Computed values

- K2PdBr6 [I4/m]: r2SCAN+rVV10 static dielectric constant 8.1
- MoCoP2 [P63/mmc]: DFT (PBEsol) logarithmic mean energy of the phonons that couple 19.7 meV, London penetration depth without defects 54 nm, coherence length without defects 295 nm, spread of the superconducting gap over the Fermi surface 85 %, product of λ and the phonons' mean square energy 342 meV²
- SrMg2Pt [Cmcm]: linear response in PBEsol electron-phonon coupling λ 0.31
- ScIrS [F-43m]: r2SCAN meta-GGA calculated band gap 0.00 eV
- La2MgH4O2 [I4/mmm]: r2SCAN meta-GGA density 4.33 g/cm³, cohesive energy 4.30 eV/atom
- Nb3Ga2 [P4/mbm]: r2SCAN+rVV10, for the best-conducting or the mean polarisation energy of the lowest plasmon for the best-conducting or the mean polarisation 19.29 eV
- monoclinic InSe [C2/m]: r2SCAN+rVV10 hole mass in the heaviest direction 1.14 mₑ, holes' distance to the next band at their edge 1.24 eV, electrons' least distance to the next band, among the states near their edge 1.17 eV, holes' least distance to the next band, among the states near their edge 0.88 eV, distance from the electrons' edge to the other spin's 0.00 eV, distance from the holes' edge to the other spin's 0.00 eV [measured: InSe (gamma-rhombohedral, R3m): hole mass = 0.17 m_e (along c, quoted measured value from earlier work)]
- TiSn2O4 [P42/mbc]: r2SCAN meta-GGA density 5.38 g/cm³, energy above competing phases 22 meV/atom, cohesive energy 5.43 eV/atom
- Cs2CaSnS4 [I-42m]: r2SCAN meta-GGA net magnetic moment 0.00 μB per atom
- Rb2SrZnBi2 [R-3m]: HSE06 hybrid DFT volume 41.5 Å³ per atom
- Mg2SnS4 [I-4]: r2SCAN meta-GGA net magnetic moment 0.00 μB per atom
- Ba3Ag2Te4 [Cm]: r2SCAN+rVV10, averaged at 300 K mean hole mass 1.26 mₑ
- CaZn(SCN)4 [I-4], wavelength: 1064: at 1064 nm, r2SCAN carried to HSE06's gap by Miller's rule largest phase-matched effective d at 1064 nm 0.58 pm/V, phase-matched d²/n³ at 1064 nm 0.08 pm²/V², powder's d at 1064 nm 1.28 pm/V, largest d for like polarisations at 1064 nm 1.75 pm/V
- Sr2Mg3Al [P63/mmc]: r2SCAN meta-GGA width of the hyperbolic range of photon energy 0.00 eV, chroma C* 4, lightness L* 83, redness a* 1, yellowness b* -4, least plasma energy over polarisations 2.79 eV
- Ir4GeP [P4/mmm]: r2SCAN, from the optical spectrum plasma energy of the free electrons 7.90 eV
- SrGa2Br6 [Pnma]: DD-r2SCANH with spin-orbit coupling calculated band gap 5.64 eV